DFT results

trigonal Cd1 Li6 Tl5 (space group P3m1), germanium incorporated on the thallium sublattice (Ge_Tl) (site 5 of 5), 1 out of 15 by PBEsol => DOS within ~0.4 eV of EF 0.335 states/eV per atom
Sc7AlN8 (space group Cmmm), Hf substituting for Sc (site 3 of 3), 1 in 14 by LDA => a 6.208 Å, b-axis lattice constant 17.56 Å, unit cell dimension c 3.112 Å, mean distance between the dopant and its 6 nearest neighbours 2.197 Å, relative change in mean atomic volume -0.007 %
rhombohedral As1 Ga1 In1 Sb1 (space group R3m) by PBEsol => a 4.308 Å, unit cell dimension c 21.35 Å, mass per unit volume 5.535 g/cm^3, mean nearest-neighbour distance 2.609 Å, smallest interatomic separation 2.581 Å
4H-CdI2 (space group P63mc), Se substituting for I (site 1 of 2), 1 in 16 by PBE+D3(BJ) (remark: doubtful) => net spin magnetic moment per cell 1 Bohr magnetons
monoclinic Al1 N3 Sc1 Y1 (space group Cc) by r²SCAN => volume per atom 14 Å³ per atom
cubic Ca1 O6 Sn2 Sr1 (space group Fm-3m) by rigid-ion Morse (force field) => θD from elastic constants 562.0 K
trigonal Ge2 Se1 Sn1 Te2 (space group P3m1) by LDA => calculated maximum bandgap in the neighbourhood of the Fermi energy 0.355 eV, calculated HOMO-LUMO energy gap ΔEHL 0.355 eV
Cd4HgTe5 (space group I-4) by PET-MAD-S 1.6 (machine-learned potential) => lowest zone-centre optic mode frequency (negative when imaginary) 25.48 cm^-1
Ge2SSe (space group Pmc21), sheet, 2 layers by HSE06 => calculated Eg (direct) 1.883 eV [observed: bulk Ge2SSe (alloy, Pnma): smallest direct gap = 1.38 eV (polarised absorption and photoreflectance)]
monoclinic Ag1 As1 O2 (space group C2), (001)-oriented surface, 6.3 Å slab by WC (remark: doubtful: it includes the strain energy of another functional's geometry) => E_surf 0.3 J m⁻²
cubic Al4 N1 P3 (space group P-43m), carbon incorporated on the phosphorus sublattice (C_P), 1 out of 12 by PBE => substitution energy 2.0 eV
tetragonal germanium(II) oxide (space group P4/nmm), two-dimensional (2D) nanosheet, layer count 1 by HSE06@PBE => valence band maximum below the vacuum level 6.3 eV
HgZnTe2 (space group R3m), (11-20) surface, 8.9 Å film by WC => electron affinity χ 4.0 eV
cubic cobalt disulfide (space group Pa-3), (001)-oriented surface, 5.4 Å slab by PBE (remark: doubtful: it includes the strain energy of another functional's geometry) => E_surf 0.6 J m⁻²
orthorhombic C3 Ta2 V1 (space group Immm), (001)-oriented surface, 9.2 Å slab by PBE => DOS within ~0.2 eV of EF 0.540 states/eV per atom
manganese aluminum boride MAB phase (space group Cmmm) by PBE => DOS within ~0.4 eV of EF 0.576 states/eV per atom, spin polarisation in the vicinity of the Fermi level 21.31 %, largest local spin magnetic moment μ_spin 0.405 Bohr magnetons [observed: ordered moment = 0.71 μB (for Mn, at 1.6 K, by neutron diffraction)]
rock salt hafnium mononitride (space group Fm-3m), (001)-oriented surface, 9.0 Å slab by PBEsol => DOS within ~0.2 eV of EF 0.430 states/eV per atom
trigonal Cd1 La2 Pb1 Pd4 (space group P-3m1), (10-10)-oriented surface, 4.0 Å slab by PBEsol => DOS within ~0.2 eV of EF 0.753 states/eV per atom
Bi5SbTe9 (space group Cm), sheet, 1 layer by PBE+D3(BJ) => valence band maximum below the vacuum level 5.3 eV
rhombohedral As1 Cd1 Ge1 P1 (space group R3m), (11-20)-oriented surface, 8.1 Å slab by PBE (remark: doubtful: it includes the strain energy of another functional's geometry) => E_surf 0.2 J m⁻²
YSc2AlN4 (space group R3m), (11-20) surface, 8.0 Å film by PBE => mean nearest-neighbour distance 2.029 Å, z_max − z_min of the slab's atomic positions 7.074 Å, smallest interatomic separation 1.846 Å
delta-Ni2Al3, (0001)-oriented surface, 9.8 Å slab by PBE => E_vac − EF 4.0 eV
Fe4MnCo2Pt (space group P4/mmm) by r²SCAN => total magnetic moment per atom 2.4 μB per atom
ZrTi3Si4 (space group Pm) by r²SCAN => DOS within ~0.4 eV of EF 0.363 states/eV per atom